{"formula": "SrGeO3", "sg": "R32", "case": "at 20 GPa", "xc": "rigid-ion Morse (force field)", "average volume per atom [Å³/atom]": 11.3, "experiment": "SrGeO3 (C2/c) at ambient pressure: volume 15.91 Å³/atom (293 K, diffraction)"}
{"formula": "silica", "sg": "Pccn", "case": "+2% biaxial strain in the (100) plane", "xc": "optB88-vdW", "E_strain [meV per atom]": 6.061, "avg. in-plane stress (+ = tension) [GPa]": 3.561}
{"formula": "Sn3Se4Te2", "sg": "P-3m1", "xc": "PBEsol+D3(BJ)", "remark": "doubtful: the k-mesh, or the interpolation on it, may be too coarse", "DOS within ~0.2 eV of EF [states/eV per atom]": 0.281}
{"formula": "scandium bismuth iron oxide (ScBi2FeO6)", "sg": "R3", "xc": "r2SCAN+rVV10", "remark": "not the ground state; doubtful", "directionally averaged hole effective mass (harmonic mean) [m0]": 1.612}
{"formula": "MgAlSi", "sg": "P4/nmm", "xc": "WC", "DOS within ~0.2 eV of EF [states/eV per atom]": 0.344}
{"formula": "molybdenum ditelluride", "case": "2D slab, +3% uniaxial strain along a shortest lattice vector", "xc": "PBE", "lattice parameter a [Å]": 3.593, "unit cell dimension b [Å]": 6.311, "mean nearest-neighbor separation [Å]": 2.764, "separation of the outermost nuclei along the surface normal [Å]": 4.138, "distance from tellurium to the closest atom in its first coordination shell [Å]": 2.727, "maximum first-shell bond length around tellurium [Å]": 2.846}
{"formula": "cobalt nickel tin silicide (CoNiSnSi)", "sg": "P4mm", "case": "-1.5% biaxial strain in the (001) plane, other dimensions held", "xc": "PBE", "remark": "doubtful", "DOS within ~0.2 eV of EF [states/eV per atom]": 0.620}
{"formula": "silver aluminum antimonide (Ag5Al3Sb4)", "sg": "Pmm2", "xc": "LDA", "DOS within ~0.4 eV of EF [states/eV per atom]": 0.374}